Calculated properties

When ZrSb2 (space group I4/mcm, No. 140) is calculated with hybrid DFT (HSE06), the cell volume per atom is 23.9 Å^3/atom. When ZrSb2 (Pnnm) is measured, the volume is 24.13 Å³/atom (diffraction).
When wurtzite CdO (space group P63mc, No. 186) is calculated with DFT (LDA), the cell volume per atom is 15.6 Å^3/atom. In the lab, CdO (Fm-3m) shows a volume of 12.94 Å³/atom (diffraction).
We ran PET-OMat-S (machine-learned potential) on AlCu4Mg3 (space group P4/mmm, No. 123) and found that its cell volume per atom is 14.9 Å^3/atom.
When Al3Cu2PtRh2 (space group Cmm2, No. 35) is calculated with DFT (LDA), the cell volume per atom is 13.1 Å^3/atom.
When InPdTi (space group Cmcm, No. 63) is calculated with MACE-MPA-0 (machine-learned potential), the cell volume per atom is 17.5 Å^3/atom.
We ran MS2 on FrRb2Ag3Bi2 (space group R-3m) and found that its cell volume per atom is 35.8 Å^3/atom.
When RhIr2Fe (space group I-4m2, No. 119) is calculated with PET-OMat-S (machine-learned potential), the cell volume per atom is 13.4 Å^3/atom.
When NbCrSr2O6 (space group C2/m, No. 12) (pressurized to 6 GPa) is calculated with DFT (PBEsol) (remark: not the ground state), the cell volume per atom is 11.6 Å^3/atom.
We ran MACE-MPA-0 (machine-learned potential) on NbLaSr2O6 (space group C2/m, No. 12) and found that its cell volume per atom is 15.6 Å^3/atom.
We ran rev-vdW-DF2 on ordered Ba0.5Sr0.5Pb2Te3 (space group C2/m, No. 12) (under uniaxial strain of -2.4% in the [010] direction) and found that its cell volume per atom is 37.2 Å^3/atom.
We ran DFT (LDA) on InNiRhCd (space group F-43m, No. 216) and found that its cell volume per atom is 15.1 Å^3/atom.
We ran DFT (r2SCAN) on RbAsSe3 (space group Immm, No. 71) and found that its cell volume per atom is 32.9 Å^3/atom.
We ran DFT (r2SCAN) on MnRb2I5Br (space group I4mm, No. 107) and found that its cell volume per atom is 39.1 Å^3/atom.
We ran r2SCAN+D3(BJ)-ATM on In7PAs6 (space group R3m, No. 160) (pressurized to 6 GPa) and found that its cell volume per atom is 25.6 Å^3/atom.
We ran PET-OMAD-S+D3(BJ) (machine-learned potential) on NaCl-type BaO and found that its cell volume per atom is 20.3 Å^3/atom.
We ran BEEF-vdW on Ti2W3Ta2 (space group R-3m, No. 166) and found that its cell volume per atom is 16.8 Å^3/atom.